Computed values

Q: What does HSE give for rhombohedral K10LaSi3O12(NO3) (R3)?
A: The calculated Eg (direct) is 3.01 eV and the calculated Eg^SOC is 3.01 eV.

Task: estimate the r²SCAN result for orthorhombic Y4B3 (Cmcm) (remark: the magnetic order is undecided).
Answer: largest atom-resolved magnetic moment 0.08 Bohr magnetons, net magnetization 0.02 T and magnitude of the spin polarization at the Fermi level 5 %

Task: estimate the r2SCAN+rVV10 result for a tetragonal KFeTe2(2 1 1) slab (I-42d).
Answer: surface energy 0.4 J/m2

Task: estimate the HSE result for Ti2Ge3SiF18 (P-1).
Answer: calculated E_gap 5.2 eV

Task: estimate the r2SCAN+rVV10 result for monoclinic BiAuHfTe4 (Cc).
Answer: E_f -0.5 eV per atom

Q: What does r²SCAN give for tetragonal V3Mn20C6 (I4/mmm)?
A: The E_f is 0.0 eV per atom.

Task: estimate the r²SCAN result for orthorhombic Ti3Ag2Ge3 (Cmcm).
Answer: net magnetization 0.0 Bohr magnetons per atom

Task: estimate the r²SCAN result for a tetragonal HfTiC(0 0 1) slab (P4/mmm).
Answer: surface energy 2.1 J/m2

Q: What does r2SCAN+rVV10 give for triclinic GaMoSbSe5 (P-1)?
A: The average volume per atom is 25 A^3/atom.

Q: What does r2SCAN+U+rVV10 give for triclinic Bi3NiO6 (P-1) (remark: the magnetic order is undecided)?
A: The net magnetization is 0.1 Bohr magnetons per atom.

Q: What does r²SCAN give for an orthorhombic BaMnO2(2 1 1) slab (Imma) (remark: may be polar)?
A: The surface energy is 0.8 J/m2.

Q: What does r2SCAN+D4 give for trigonal TeS2 (P-3m1)?
A: The average volume per atom is 25 A^3/atom.

Q: What does the RPA on two polymorphs (on r2SCAN's orbitals) give for monoclinic LiVO3?
A: The E_RPA − E_RPA(other polymorph) is 10 meV atom⁻¹.

Q: What does r2SCAN+U give for monoclinic CuCo2FeO5 (Cm)?
A: The E_f is -1.2 eV per atom.

Task: estimate the r²SCAN result for pyrite-type IrN2.
Answer: shear modulus G 135 GPa and modulus of elasticity 355 GPa

Q: What does r²SCAN give for triclinic Ti10NbW2MoN14 (P1)?
A: The average volume per atom is 10 A^3/atom.

Task: estimate the r2SCAN+U result for rhombohedral FeF3 (R-3c).
Answer: calculated Eg (direct) 4.15 eV

Q: What does r2SCAN+rVV10 give for NiMo3Te4 (P-1)?
A: The E_f is -0.2 eV per atom.

Task: estimate the r²SCAN result for orthorhombic Sc2SnGe (Cmcm).
Answer: average volume per atom 21 A^3/atom

Task: estimate the the learned potential PET-MAD, at its own relaxed structure and not DFT's result for tetragonal HfMo2 (I4/mmm).
Answer: MLIP-relaxed volume 17.38 A^3/atom, MLIP formation energy (MLIP-relaxed structures) -0.139 eV per atom and ΔE_MLIP vs. competing phases (all phases MLIP-relaxed) 23 meV atom⁻¹
Experiment gives HfMo2 (Fd-3m) a volume of 17.93 Å³/atom (diffraction) and a formation enthalpy of -19.2 kJ/mol (powder, high-temperature direct synthesis calorimetry).

Task: estimate the r2SCAN+U result for monoclinic TiV2O4 (Cm).
Answer: bulk elastic modulus 185 GPa

Q: What does GGA-PBEsol give for tetragonal VPd5Se (P4/mmm)?
A: The largest atom-resolved magnetic moment is 1.40 Bohr magnetons, the net magnetization is 0.18 T, the magnitude of the spin polarization at the Fermi level is 48 % and the E(lowest non-FM order) − E(FM) is 6 meV per magnetic atom.

Q: What does r²SCAN give for orthorhombic Zn2Al2O5 (I2_12_12_1)?
A: The average volume per atom is 10 A^3/atom.

Task: estimate the HSE result for tetragonal CuO (P4_2/m).
Answer: E_f -0.6 eV per atom
In experiments on CuO (tenorite, C2/c), the formation enthalpy is -37.6 kcal/mol (298 K).